r²SCAN+D3(BJ)-ATM gives GeO6SiSn (P312, trigonal) (-4.5% biaxial strain in the (0001) plane) a volume of 9.0 Å³ per atom.
LDA predicts that Ti2VAlC2 (P3m1) (remark: doubtful: it includes the strain energy of another functional's geometry) has an energy of formation of -0.79 eV per atom.
GGA-PBEsol predicts that Pb3SeSn2Te4 (I4mm, tetragonal) (+1.2% uniaxial strain along [100]) (remark: without LO-TO splitting) has a top optical phonon of 120 cm⁻¹.
r²SCAN gives AlGaN3Sc (I4mm, tetragonal) (at 4 GPa) a change in volume of -1.678 %.
r²SCAN gives In3S6Sc2Y (C2/m, monoclinic) a volume of 23.7 Å³ per atom.
r²SCAN gives Ti2Ta3VC4 (C2) an energy of formation of -0.76 eV per atom.
GGA-PBEsol gives PtW (Amm2, orthorhombic) a volume of 15.1 Å³ per atom.
HSE gives BaLuO6I (P312) (+1% biaxial strain in the (0001) plane) a lowest optical phonon at the zone centre (negative if imaginary) of 80.75 cm⁻¹.
LDA gives ordered Ga1.5Al0.5NP (Cm, monoclinic) (remark: doubtful: it includes the strain energy of another functional's geometry) an energy of formation of -0.53 eV per atom.
HSEsol+SOC predicts that Ag2InPt (I-4m2, tetragonal) has a theoretical band gap of 0.00 eV.
PET-MAD-S 1.6 (machine-learned potential) predicts that KIF2 (P63/mmc) (+1.5% biaxial strain in the (10-10) plane) has a volume of 26.6 Å³ per atom.
r²SCAN predicts that Cu2CdSiS4 (Pmn21) (+1.5% uniaxial strain along [010]) has a volume of 19.2 Å³ per atom. Experimentally, unstrained Cu2CdSiS4 (Pmn21) has a volume of 19.24 Å³/atom (diffraction).